First-principles data

CaPbRu2O6 in I-42m was studied in DFT-PBEsol, where its atomic volume equals 11.7 A^3/atom.
Within EAM (force field), Au (external pressure of 8 GPa) is found to have an atomic volume of 16.2 A^3/atom. In experiments on Au (Fm-3m) at ambient pressure, the volume is 16.88 Å³/atom (293 K, diffraction).
La2Y2Si3 in P-6m2 was studied in DFT-PBE, where its atomic volume equals 31.5 A^3/atom.
Within DFT-PBEsol, InAlSb2 in P-4m2 (+2.4% uniaxial strain along [001]) is found to have an atomic volume of 31.8 A^3/atom.
Within DFT-PBE, monoclinic Ca2CdO4Zn in Pm is found to have an atomic volume of 16.1 A^3/atom.
Within DFT-r2SCAN, cubic MoRuV2 in Fm-3m (external pressure of 1.5 GPa) is found to have an atomic volume of 13.7 A^3/atom.
Within DFT-PBE, BiSbSe3 in C2 is found to have an atomic volume of 30.7 A^3/atom.
Within MACE-MPA-0 (machine-learned potential), trigonal Au3Cu5Sb8 in P-3m1 (-1% (0001) biaxial strain) is found to have an atomic volume of 21.5 A^3/atom.
Within PBE+D3(BJ), trigonal GaIn3SSe3 in P3m1 (-0.5% (0001) biaxial strain) is found to have an atomic volume of 27.3 A^3/atom.
tetragonal Co2Ga2Hf in I4/mmm was studied in DFT-PBEsol, where its atomic volume equals 14.2 A^3/atom.
Within PET-OMAD-S (machine-learned potential), WMoO6 in Cmm2 (at 9 GPa) is found to have an atomic volume of 13.2 A^3/atom.
A15 IrV3 in Pm-3n was studied in DFT (LDA), where its atomic volume equals 12.9 A^3/atom. As measured, it has a volume of 13.70 Å³/atom (diffraction).
Within DFT-PBEsol, rhombohedral Cl6CrK3Na in R-3m (external pressure of 2 GPa) is found to have an atomic volume of 25.5 A^3/atom.
monoclinic Mo5N8Nb3 in Cm (uniaxial [100] strain of +0.8%) was studied in PET-MAD-S 1.6 (machine-learned potential), where its atomic volume equals 10.4 A^3/atom.
trigonal CuGe2O5Sn in P3m1 (+1% (0001) biaxial strain) was studied in rev-vdW-DF2, where its atomic volume equals 14.8 A^3/atom.
Within revPBE, cubic Ba2O6PbTi in Fm-3m is found to have an atomic volume of 14.9 A^3/atom.
Within DFT-PBE, orthorhombic HgO2Zn in Cmmm (uniaxial [100] strain of +2.4%) is found to have an atomic volume of 16.0 A^3/atom.
Within DFT-PBEsol, PbBiO2Cl in Cmcm is found to have an atomic volume of 19.2 A^3/atom. When PbBiO2Cl (Cmcm) is measured, the volume is 19.49 Å³/atom (diffraction).
WMo2S6 in Cm (+1.5% biaxial strain in the (001) plane) was studied in GFN1-xTB (tight binding), where its atomic volume equals 17.8 A^3/atom.
Within DFT-PBEsol, ScInN2 in R-3m is found to have an atomic volume of 11.9 A^3/atom.
Within PET-MAD-S 1.6 (machine-learned potential), Hf3TiC4 in P4/mmm is found to have an atomic volume of 12.0 A^3/atom.
Within DFT-PBEsol, CaCdC2O6 in R-3 (+0.5% biaxial strain in the (10-10) plane) is found to have an atomic volume of 11.9 A^3/atom.
Within DFT-PBEsol, rhombohedral N2NaTa in R-3m is found to have an atomic volume of 11.8 A^3/atom.
SnSiO4 in P-3m1 was studied in rigid-ion Morse (force field), where its atomic volume equals 22.3 A^3/atom.